First-principles data

crystal	space group	system	theory	remark	highest zone-center phonon [cm-1]	measured
hexagonal Hf3Si3N8	P-6, No. 174	in the Ge3Si3N8 lattice	GGA-PBE	without LO-TO splitting	1033	-
monoclinic ordered Sr0.5Ca0.5Cd2P2	C2/m, No. 12	-	GGA-PBEsol	without LO-TO splitting	293	-
tetragonal SrPbSn2O6	I-42m, No. 121	-	MACE-MPA-0 (machine-learned potential)	without LO-TO splitting	671	-
tetragonal HfWO5	I4mm, No. 107	-	SevenNet-l3i5 (machine-learned potential)	without LO-TO splitting	975	-
rhombohedral MgHfO3	R32, No. 155	-	GGA-PBEsol	without LO-TO splitting	700	-
tetragonal ordered Si2.5Ge0.5C2	I-4, No. 82	-	PET-OMAD-S+D3(BJ) (machine-learned potential)	without LO-TO splitting	782	-
wurtzite InP	P63mc	+1.5% uniaxial strain along [0001]	PET-OMat-S (machine-learned potential)	without LO-TO splitting	306	unstrained InP (zinc blende, F-43m): highest zone-centre phonon 305 cm⁻¹ (single crystal, 300 K, Raman scattering)
D022 TaAl3	I4/mmm, No. 139	under uniaxial strain of -1% in the [001] direction	vdW-DF-C09	without LO-TO splitting	365	-
rocksalt ScAs	Fm-3m, No. 225	(001) biaxial strain, ε = +1%	LDA	without LO-TO splitting	263	-
orthorhombic ordered Ba0.5Sr0.5ZrO3	Pmm2, No. 25	-	LDA	without LO-TO splitting	811	-
cubic Na2TaSbO6	Fm-3m, No. 225	at 12 gigapascals	GGA-PBEsol	without LO-TO splitting	1030	-
rutile SnO2	-	-	GGA-PBE	without LO-TO splitting	685	highest zone-centre phonon 779.2 cm⁻¹ (rutile, powder, Raman)
WSSe	-	atomically thin sheet, -1% in-plane biaxial strain	r²SCAN	without LO-TO splitting	423	-
hexagonal Li3P	P63/mmc, No. 194	(0001) biaxial strain, ε = +1%	revPBE+D3(BJ)	without LO-TO splitting	568	-
GeSi4C5	I-4	-	MACE-MPA-0 (machine-learned potential)	without LO-TO splitting	814	-
cubic BiTe	Fm-3m, No. 225	-	SCAN	without LO-TO splitting	104	BiTe (P-3m1): highest zone-centre phonon 128 cm⁻¹ (film, Raman at room temperature)